Computed values

Ta$_4$CoCu$_3$Al$_4$ [Amm2, No. 38], at 10 GPa; MACE-MPA-0 (machine-learned potential); cell volume per atom: 14 Å3/atom
Fe$_5$Sn [P$\bar{3}$m1, No. 164]; PBEsol; formation energy: 0.0 eV atom⁻¹
YAlGaN$_3$ [Imm2, No. 44]; PBEsol; cell volume per atom: 11 Å3/atom
Ta$_3$Al$_2$S$_6$ [R32, No. 155]; PBEsol; density ρ: 6.837 g/cc; nearest-neighbor distance averaged over all atoms: 2.483 angstrom; unit-cell edge length a: 5.632 angstrom; c-axis length: 20.93 angstrom; average distance from the Al site to its 9 nearest neighbors: 2.858 angstrom
IrNiCu$_2$ [C2/m, No. 12], +2% biaxial strain in the (100) plane; SCAN+rVV10; DOS within ~0.2 eV of E$_F$: 0.977 states/eV per atom; average v$_F$: 2.807 10⁵ m/s
In2Al2PAs3 [Cmm2], +3% biaxial strain in the (001) plane; mBEEF; strain energy E$_s$: 15.59 meV atom⁻¹; mean biaxial stress (tension positive): 3.075 GPa
Cs$_4$CrGeBr$_{12}$ [R$\bar{3}$m, No. 166], -1.5% uniaxial strain along [0001]; PBEsol; ⟨ε$_⊥$⟩: 0.372 %
wurtzite-stannite copper zinc germanium selenide; r2SCAN; cell volume per atom: 22 Å3/atom [lab value: Cu2ZnGeSe4 (I-42m): volume = 21.73 Å³/atom (diffraction)]